DFT results

ZrTiO4 [P2/c] / r²SCAN (remark: without LO-TO splitting) / highest zone-center phonon frequency 814 cm-1; vs measured: ZrTiO4 (alloy, Pbcn): highest zone-centre phonon 799 cm⁻¹ (Raman spectroscopy)
SnSi7 [P-43m], ε_biax = -0.5% in the (001) plane / PBE (remark: without LO-TO splitting) / highest zone-center phonon frequency 475 cm-1
Sn3Si2Ge5 [R3m] / GFN1-xTB (tight binding) (remark: without LO-TO splitting) / highest zone-center phonon frequency 380 cm-1
LuTaO4 [P-4m2] / PBE (remark: without LO-TO splitting) / highest zone-center phonon frequency 647 cm-1
HfPtSe4 [P2/m] / vdW-DF2 (remark: without LO-TO splitting) / highest zone-center phonon frequency 199 cm-1
elpasolite K2NaAlF6, ε_biax = -2% in the (111) plane / PBEsol (remark: without LO-TO splitting) / highest zone-center phonon frequency 590 cm-1; vs measured: unstrained K2NaAlF6 (Fm-3m): highest zone-centre phonon 590 cm⁻¹ (infrared band)
Ru3Ni [P-6m2], (0001) plane strained biaxially by +3%, remaining dimensions unchanged / PET-OMat-S (machine-learned potential) (remark: without LO-TO splitting) / highest zone-center phonon frequency 250 cm-1
SnBiSbTe4 [I-4m2] / MACE-MPA-0 (machine-learned potential) (remark: without LO-TO splitting) / highest zone-center phonon frequency 105 cm-1